formula, space group, functional, volume [Å^3/atom], experiment
Ni1 Pd2 Ru1 Si8, Cm, DFT-PBEsol, 14.8, -
zinc-blende HfC, F-43m, DFT-PBE, 16.1, -
Al4 As3 B1 Sb2, Imm2, SevenNet-0 (machine-learned potential), 23.3, -
1T-HfSe2, -, PET-OMat-S+D3(BJ) (machine-learned potential), 24.3, -
Hf1 O3 Sr1, Imma, DFT-PBE, 14.0, -
C1 N3 Zr4, C2/m, DFT-PBEsol, 12.1, -
fcc In, -, DFT-r2SCAN, 26.3, In (I4/mmm): volume 26.14 Å³/atom (diffraction)
N5 Nb2 Ta1 Zr2, Imm2, SevenNet-0 (machine-learned potential), 11.6, -
As1 I1 Nb1, Cm, MACE-MPA-0 (machine-learned potential), 28.2, -
O1 Zn1, -, DFT-PBEsol, 11.9, "volume 11.90 Å³/atom (298 K, diffraction)"
Nb1 O4 Sr3, Pm-3m, DFT-PBEsol, 14.8, -
Cd3HgSTeSe2, Cm, Stillinger-Weber (force field), 28.5, -